First-principles data

Compound  Symmetry  System  Method  V/N [Å³/atom]  expt.
ordered K0.5Li0.5CuBr2  #23  -  HSEsol  27  -
Sr4Te3  #166  +1% uniaxial deformation along [11-20]  B3LYP  43  -
Ga4P3As  P-43m  -  PBEsol+D3  21  -
In4Al2P3Sb3  #156  -  r2SCAN meta-GGA  28  -
TaIr2Cu  #139  +0.8% biaxial strain parallel to (001)  DFT (PBEsol)  14  -
chalcopyrite CuBS2  -  +1% uniaxial deformation along [110]  DFT (PBEsol)  14  -
MgTiRuIr  #216  +2% biaxial strain parallel to (111)  PET-MAD-S 1.6 (machine-learned potential)  15  -
SiSeS  #10  -  r2SCAN+D4  20  -
NaMgCuSe2  #13  -  DFT (PBEsol)  23  -
GaTaO4  #109  -  r2SCAN+D3(BJ)  11  -
Pb2HgSn3Se6  C2/m  -1% uniaxial strain along [010]  r2SCAN meta-GGA  28  -
L12 Pd3Sn  -  +3% biaxial strain parallel to (110)  DFT (PBEsol)  16  unstrained Pd3Sn (Pm-3m): volume = 15.61 Å³/atom (diffraction)
Zr2PdSb3  #115  +3% biaxial strain parallel to (001)  MS-B86bl  23  -
ZrFeRhGa  #216  at p = 6 GPa  SCAN  14  -
NaHgSb  P4/nmm  -  PET-OMat-S (machine-learned potential)  29  -
VPd2Au  #123  +1.5% uniaxial deformation along [100]  SevenNet-0 (machine-learned potential)  15  -
Sc3Ag2Zn3  #189  -  PET-OMAD-S (machine-learned potential)  18  -
BaCa2P2  #164  +3% uniaxial deformation along [11-20]  DFT-LDA  29  -
Sc3PdGa3Ge2  #189  -  DFT (PBEsol)  17  -
LiSr2NS  #123  -  DFT-LDA  20  -
InSn  #123  -  r2SCAN meta-GGA  27  -
Ti2CN  Cmc21  -  PET-OMAD-S (machine-learned potential)  10  -
LaAgMgIn4  #123  -  HSE06 hybrid DFT  26  -
ordered Hf0.5Zr1.5Pd  #99  -  vdW-DF3-opt1  19  -
ordered Ga0.6Al0.4As  #119  -  GFN1-xTB (tight binding)  23  -
Zn3S2Te  #119  -  Stillinger-Weber (force field)  23  -
Au  -  +3% uniaxial deformation along [110]  DFT (PBEsol)  17  unstrained Au (Fm-3m): volume = 16.88 Å³/atom (293 K, diffraction)
BaAu2P4  #70  -1% biaxial strain parallel to (010)  PET-MAD-S 1.6 (machine-learned potential)  23  unstrained BaAu2P4 (Fddd): volume = 22.54 Å³/atom (293 K, diffraction)
InAl2NAs2  #8  at p = 12 GPa  DFT-LDA  17  -
Pd4ZnGaP  #123  -  r2SCAN-L  15  -
BaRh2Si  #166  -  MACE-MPA-0 (machine-learned potential)  22  -
ordered Ga0.5In0.5F2  #15  -  PET-MAD-S 1.6 (machine-learned potential)  14  -